First-principles data

Task: estimate the PBE result for Cd4Te3Se (space group P-43m).
Answer: calculated band gap 0.48 eV

Q: What does mBJ give for AlGaB2As4 (space group P-42m)?
A: The calculated band gap is 1.25 eV.

Q: What does HSE06@PBE give for HfO2(001) (space group Pbca) (5.0 Å thin film)?
A: The calculated band gap is 4.88 eV.
Experimentally, bulk HfO2 (phase not stated) has a band gap of 5.78 eV.

Task: estimate the r2SCAN+rVV10 result for a 2D sheet of TiSnS4 (space group C2/m) (2L).
Answer: calculated band gap 0.26 eV

Task: estimate the SCAN result for In2GaP3(100) (space group I-4m2) (10.1 Å thin film).
Answer: calculated band gap 1.18 eV

Q: What does PBE give for bct In(001) (11.4 Å thin film)?
A: The calculated band gap is 0.00 eV.
In the lab, bulk In (I4/mmm) shows a band gap of 0 eV (a metal, no gap).

Q: What does r2SCAN give for Zn2C(001) (space group P4_2/mnm) (4.9 Å thin film)?
A: The calculated band gap is 0.00 eV.

Task: estimate the r2SCAN result for ZnSiO3(100) (space group C2/m) (11.8 Å thin film).
Answer: calculated band gap 2.02 eV

Task: estimate the PBE result for IrSbTe(100) (space group Pca2_1) (12.8 Å thin film).
Answer: calculated band gap 0.20 eV

Q: What does PBEsol give for LuY(10-10) (space group R-3m) (6.0 Å thin film)?
A: The calculated band gap is 0.00 eV.

Q: What does PBE0@PBE give for the (11-20) surface of GaAl3O6 (space group R-3) (4.8 Å film)?
A: The calculated band gap is 5.42 eV.
Measurements on GaAl3O6 (alloy, R-3c) find a band gap of 7.88 eV (film, XPS energy-loss onset).

Q: What does B3LYP give for Na2Se (space group I4/mmm)?
A: The calculated band gap is 3.38 eV.

Q: What does PBE give for the (11-20) surface of Al5PAs4 (space group R3m) (6.0 Å film)?
A: The calculated band gap is 0.35 eV.

Task: estimate the HSE06@PBE result for Sn2SeTe (space group R-3m) (remark: doubtful: the step to a band edge, which was taken from another method's bands, may not hold here).
Answer: calculated band gap 0.00 eV

Task: estimate the PBEsol+D3 result for BiSbSTe2 (space group R3m).
Answer: calculated band gap 0.48 eV

Task: estimate the PBE result for paraelectric LiNbO3 (space group R-3c).
Answer: calculated band gap 2.49 eV
As measured, LiNbO3 (ferroelectric, R3c) has an optical gap of 3.78 eV (direct, optical absorption).

Task: estimate the HSE06@PBE result for SiGeN2O (space group Cc).
Answer: calculated band gap 5.42 eV

Task: estimate the RPBE result for Fe2CoCu (space group Pmmm).
Answer: calculated band gap 0.00 eV

Task: estimate the PBE result for CoAgSi2 (space group Pmc2_1).
Answer: calculated band gap 0.00 eV

Task: estimate the HSEsol result for the (110) surface of gamma-CuI (space group F-43m) (19.0 Å film).
Answer: calculated band gap 2.73 eV
Measurements on bulk CuI (sphalerite, F-43m) find a band gap of 3.06 eV (298 K).

Task: estimate the HSE06@PBE result for In2Al5GaO12 (space group P1).
Answer: calculated band gap 4.56 eV

Task: estimate the HSE06@PBE result for rhombohedral In2O3(0001) (9.8 Å thin film).
Answer: calculated band gap 2.80 eV
Experimentally, bulk In2O3 (corundum (α), R-3c) has an optical gap of 3.7 eV.

Q: What does r2SCAN give for the (110) surface of half-Heusler ScPdSb (space group F-43m) (8.9 Å film)?
A: The calculated band gap is 0.19 eV.
As measured, bulk ScPdSb (F-43m) has a band gap of 0.23 eV.

Task: estimate the PBE result for a (11-20) film of Al (about 10 Å thick, with W for the outermost Al).
Answer: calculated band gap 0.00 eV